| crystal | space group | system | measured | functional | calculated minimum vertical band gap [eV] |
|---|---|---|---|---|---|
| Na3As-type K3As | P63/mmc | - | - | HSE06 | 0.717 |
| YLuPAsO8 | I-4m2 | - | - | TASK | 6.240 |
| Sc2InAlN4 | P2/m | +1.2% uniaxial strain along [100] | - | DD-RSH-CAM | 2.988 |
| AgZn2GaSe4 | I-42m | -2.4% uniaxial strain along [110] | - | PBEsol | 0.666 |
| In3GaAs4 | P-4m2 | - | In0.75Ga0.25As (alloy, F-43m): band gap 0.57 eV (12 K, band-to-band photoluminescence peak) | HSE06 | 0.509 |
| Na2Li2BaP2 | R-3m | - | - | M05-2X | 3.672 |
| LiI | P-3m1 | -0.5% uniaxial strain along [1-100] | unstrained LiI (NaCl structure, Fm-3m): band gap 6.1 eV | vdW-DF2 | 3.860 |
| Ga4BAs5 | I-4m2 | +2% uniaxial strain along [100], other dimensions held | - | PBEsol+D3 | 0.369 |